Simulation summary

[GGA-PBE] PdNi in P-3m1: Drude plasma energy (in the basal plane) = 5.760 eV, Drude plasma energy (along c) = 5.305 eV, resistivity times mean free path, ρλ (mean over directions) = 6.070 10⁻¹⁶ Ω m², resistivity times mean free path, ρλ (in the basal plane) = 5.593 10⁻¹⁶ Ω m², resistivity times mean free path, ρλ (along c) = 7.317 10⁻¹⁶ Ω m², Poisson's ratio (Hill average) = 0.368
[LDA] MnPS3 in C2/m, +1% biaxial strain in the (001) plane: largest spin moment on one atom = 3.874 μB, energy relative to the unstrained cell = 1.353 meV/atom, mean in-plane stress, positive in tension = 1.436 GPa; vs measured: unstrained MnPS3 (monoclinic layered, antiferromagnetic, C2/m): ordered moment 4.43 μB (for Mn, neutron powder diffraction)
[r²SCAN] ordered Cd₀.₂Mg₀.₈O in I4̄m2, +0.8% biaxial strain in the (001) plane: energy relative to the unstrained cell = 0.376 meV/atom, mean in-plane stress, positive in tension = 0.640 GPa
[revTPSS] titanium niobium carbide TiNbC₂ in P4/mmm: volume = 11 Å³/atom
[PET-OMat-S (machine-learned potential)] Co-Cu compound CoCu in P6̄m2: energy of formation = 0.2 eV/atom
[GGA-PBE] Mo-Ni compound MoNi in P4/mmm: bulk modulus = 235 GPa
[GGA-PBEsol] ScNb₂AsS₄ in P3̄m1 (remark: doubtful): density of states within about 0.2 eV of the Fermi level = 0.268 states/eV per atom
[PET-OMAD-S (machine-learned potential)] lanthanum scandium oxide LaScO₃ in P3m1, at 3 GPa (remark: doubtful: it relaxed to a cell whose proportions differ from the given one's by over 8%): volume = 13 Å³/atom; vs measured: LaScO3 (Pnma) at ambient pressure: volume 13.31 Å³/atom (diffraction)
[PET-OMat-S (machine-learned potential)] Rh-Cu compound RhCu₃ in R3̄m: elastic constant C44 = 55.02 GPa, Poisson's ratio (Hill average) = 0.323, longitudinal speed of sound in a polycrystal = 5.095 km/s, transverse speed of sound in a polycrystal = 2.607 km/s, elastic Debye temperature = 374.0 K
[SevenNet-l3i5+D3(BJ) (machine-learned potential)] ordered InP₀.₅As₀.₅ in P4̄m2, +6.75% shear strain between [001] and [100]: energy relative to the unstrained cell = 13.06 meV/atom, shear stress = 2.309 GPa
[LDA] tetradymite-type Sb₂SeTe₂ in R3̄m, +3.6% uniaxial strain along [0001], other dimensions held: lowest optical phonon at the zone centre (negative if imaginary) = 47.20 cm⁻¹
[GGA-PBEsol] BiTe in Fm-3m (remark: without LO-TO splitting): top optical phonon = 102 cm-1; vs measured: BiTe (P-3m1): highest zone-centre phonon 128 cm⁻¹ (film, Raman at room temperature)
[PET-OMat-S (machine-learned potential)] copper manganese gallium telluride Cu₂MnGaTe₄ in I4̄: elastic constant C44 = 17.53 GPa
[r²SCAN] Ge3SiO8 in R-3, -3% biaxial strain in the (10-10) plane: energy relative to the unstrained cell = 32.48 meV/atom, mean in-plane stress, positive in tension = -21.53 GPa
[GGA-PBEsol] ordered BaZr₀.₅Hf₀.₅O₃ in P4/mmm, at 8 GPa: calculated smallest direct gap = 3.443 eV
[LDA] silver strontium tin sulfide Ag₂SrSnS₄ in C2/m (remark: doubtful): density of states within about 0.2 eV of the Fermi level = 0.306 states/eV per atom
[GGA-PBEsol] Y3AlN4 in P3m1, on the lattice of In3AlN4: elastic constant C33 = 250.8 GPa, elastic constant C44 = 12.91 GPa, Poisson's ratio (Hill average) = 0.445, longitudinal speed of sound in a polycrystal = 6.619 km/s, transverse speed of sound in a polycrystal = 2.079 km/s, elastic Debye temperature = 291.1 K
[GGA-PBE] CaZnSSe in P3m1: volume = 28 Å³/atom
[GGA-PBEsol] Ga3AlN4 in R-3m: lowest optical phonon at the zone centre (negative if imaginary) = 117.0 cm⁻¹
[GGA-PBE] rock-salt InN in Fm-3m: volume = 13 Å³/atom; vs measured: InN (P63mc): volume 15.39 Å³/atom (diffraction)
[rigid-ion Morse (force field)] ordered Sn₀.₅Ge₀.₅O₂ in Cmmm, +1% biaxial strain in the (001) plane: lowest optical phonon at the zone centre (negative if imaginary) = 168.1 cm⁻¹
[GGA-PBE] dhcp Pd (remark: without LO-TO splitting): top optical phonon = 211 cm-1
[PBE+D3(BJ)] ordered GaSe₀.₅S₀.₅ in R3m: bulk modulus = 33 GPa
[GGA-PBE] Ta3Nb3Ru2C4 in P-3m1, +1% uniaxial strain along [1-100]: lattice constant a = 3.149 Å, lattice constant c = 18.53 Å, density = 11.25 g/cm³, mean distance to the nearest neighbour = 2.279 Å, shortest distance from Ru to its first shell of neighbours = 2.748 Å, longest distance from Ru to its first shell of neighbours = 3.149 Å
[LDA] CaBaH4 in P-6m2: calculated band gap = 0.2 eV
[WC] alpha-rhombohedral B: calculated smallest direct gap = 1.837 eV; vs measured: B (amorphous): smallest direct gap 1.38 eV (film, from spectral dependence of imaginary permittivity, optical constants)
[GGA-PBE] icosahedral boron arsenide (B₆As): volume = 9 Å³/atom
[r²SCAN] ordered W₀.₅Mo₀.₅SSe, two-dimensional crystal: electron affinity = 4.1 eV
[rev-vdW-DF2] ordered Si₂.₅Ge₀.₅C₂ in I4̄ (remark: without LO-TO splitting): top optical phonon = 751 cm-1
[WC+SOC] NaCl-type BaS: calculated smallest direct gap = 2.137 eV; vs measured: smallest direct gap 3.94 eV (NaCl type, single crystal, 2 K, direct gap at X point)
[GGA-PBEsol] LiI in P63mc, -0.75% biaxial strain in the (0001) plane: lowest optical phonon at the zone centre (negative if imaginary) = 28.11 cm⁻¹, mean electronic relative permittivity = 3.300, long-wavelength refractive index (mean over directions) = 1.817, birefringence (extraordinary less ordinary index) = 0.008; vs measured: unstrained LiI (Fm-3m): electronic permittivity 3.8 (tabulated); unstrained LiI (NaCl type, Fm-3m): refractive index 1.96 (single crystal, at 470 nm)
[GW (G0W0@PBEsol)] SnGeSe2 in Pmc21: calculated band gap = 0.8 eV